Calculations on Bi2 O2 S3 Sr2 (space group C2/m, #12) with DFT-r2SCAN (remark: without LO-TO splitting) yield a highest optical phonon frequency at Γ of 581 cm-1.

Calculations on L10 MnPd (space group P4/mmm, #123) with DFT-HSE06 yield a volume of 15.5 Å³/atom. As measured, MnPd (P4/mmm) has a volume of 14.84 Å³/atom (diffraction).

Calculations on A15 V3As (space group Pm-3n, #223) with r2SCAN+SOC yield a formation enthalpy of -0.53 eV/atom.

Calculations on Cu1 O3 Sn1 (space group Pnma, #62) with DFT-HSE06 yield a highest spin magnetic moment among all atomic sites of 0.764 Bohr magnetons.

With DFT-PBEsol, we obtain for Ga1 Hf1 Si1 (space group Imma, #74) a lowest optical phonon frequency at Γ (imaginary shown as negative) of 33.17 cm-1.

Calculations on Rh2 Ta1 (space group Cmmm, #65) with DFT-PBEsol yield a formation enthalpy of -0.61 eV/atom.

With M06-SX, we obtain for rocksalt ScS a calculated VBM–CBM gap of 0.00 eV. When ScS (Fm-3m) is measured, the band gap is 0 eV (a metal, no gap).

With PET-OMat-S (machine-learned potential), we obtain for Co2 Fe1 Ni5 (space group P2/m, #10) a transverse wave speed cT in a polycrystalline solid of 3.205 km/s and a Debye characteristic temperature from elastic data of 479.9 K.

With DFT-HSE06, we obtain for Al1 As4 Ga5 P2 (space group R3, #146) (+3.6% [1-100] uniaxial strain, lateral dimensions fixed) an avg. NN distance rNN of 2.428 Å, a minimum first-shell distance around P of 2.400 Å and a longest P–X distance (X = first-shell neighbor) of 2.437 Å.

With DFT (LDA), we obtain for As1 Cd1 N1 U1 (space group R-3m, #166) (remark: doubtful: it includes the strain energy of another functional's geometry) a formation enthalpy of -0.81 eV/atom.

With EV93, we obtain for Al1 Cs1 Se2 (space group Ama2, #40) (with the lattice vectors of CsAlTe2) an average high-frequency dielectric constant of 3.058 and a long-wavelength refractive index n∞ averaged over polarisation directions of 1.749.

With DFT-PBEsol, we obtain for CuIn4P4Se (space group R3m) an electronic density of states near the Fermi level (within about 0.2 eV) of 0.318 states/eV per atom.

With r2SCAN+rVV10+SOC, we obtain for Au2Al2SeS3 (space group Pm) an electron effective mass m* of 0.36 mₑ.

With WC, we obtain for CsCl-type AuMg (+2.25% (001) biaxial strain, out-of-plane dimension fixed) an electronic density of states near the Fermi level (within about 0.2 eV) of 0.287 states/eV per atom, a mean Fermi velocity ⟨vF⟩ of 13.54 10⁵ m/s, an energy difference ΔE with respect to the unstrained lattice of 9.730 meV per atom and an avg. in-plane stress (+ = tension) of 3.963 GPa.

With DFT-PBEsol, we obtain for Ag1 Br3 I1 Na3 (space group Pm-3m, #221) a volume of 26.4 Å³/atom.

Calculations on Cu1 Fr5 O2 Se1 (space group P4/mmm, #123) (with the lattice vectors of Fr5CuO2Po) with DFT-PBEsol (remark: without LO-TO splitting) yield a highest optical phonon frequency at Γ of 589 cm-1.

With PET-OMAD-S (machine-learned potential), we obtain for ordered HgS0.25Se0.5Te0.25 (space group Pmm2, #25) a formation enthalpy of -0.17 eV/atom.

With PET-MAD-S 1.6 (machine-learned potential), we obtain for Al1 Ta2 Zr3 (space group Cmmm, #65) a formation enthalpy of -0.05 eV/atom.

With DFT-HSE06, we obtain for Be2 Cd3 S4 Se1 (space group Cm, #8) a calculated Eg (direct) of 2.753 eV.

Calculations on Al3 Sc1 (space group R-3m, #166) with MS-B86bl yield an electronic density of states near the Fermi level (within about 0.4 eV) of 0.336 states/eV per atom.

With DFT (LDA), we obtain for Ca1 Co2 Zr1 (space group P4/mmm, #123) a highest spin magnetic moment among all atomic sites of 0.000 Bohr magnetons.

With DFT-PBEsol, we obtain for CsAg2F3 (space group Immm) an electron effective mass m* of 0.43 mₑ.

With r2SCAN+SOC, we obtain for Cu7 Ga1 (space group Fm-3m, #225) (remark: doubtful: the k-mesh, or the interpolation on it, may be too coarse) an electronic density of states near the Fermi level (within about 0.2 eV) of 0.240 states/eV per atom.

Calculations on Ga2Al2N3As (space group P3m1) (at 5 GPa) with DFT-r2SCAN (remark: without LO-TO splitting) yield a highest optical phonon frequency at Γ of 721 cm-1.

With AM05, we obtain for Mg3Zn2S3Se2 (space group R3m) a calculated VBM–CBM gap of 2.04 eV.

Calculations on Ge1 Pb2 Si2 (space group R-3m, #166) (with the lattice vectors of Sn2GeSi2) with TM (remark: doubtful: a control may not isolate what it is meant to, or may not be quite as described) yield an electronic density of states near the Fermi level (within about 0.2 eV) of 0.263 states/eV per atom.

With SCAN, we obtain for Ti3Ru (space group Fm-3m) a volume of 15.5 Å³/atom.

Calculations on F1 Lu1 Se1 (space group Cmcm, #63) with DFT-PBEsol yield a ΔE (vs. P4/nmm phase) of -8.13 meV per atom.

Calculations on ordered AlAs0.25Sb0.75 (space group I-42m, #121) with EV93 (remark: doubtful) yield an electron effective mass m* of 0.23 mₑ.

With DFT (LDA), we obtain for Rb2CdZnP2 (space group P-6m2) a formation enthalpy of -0.38 eV/atom.

Calculations on Sc3BiAs4O16 (space group P2) with evGW@r2SCAN yield a calculated VBM–CBM gap of 6.26 eV.

Calculations on Ag1 Au6 Cu1 Sc4 (space group I4mm, #107) with MACE-MPA-0 (machine-learned potential) yield a B0 of 116 GPa.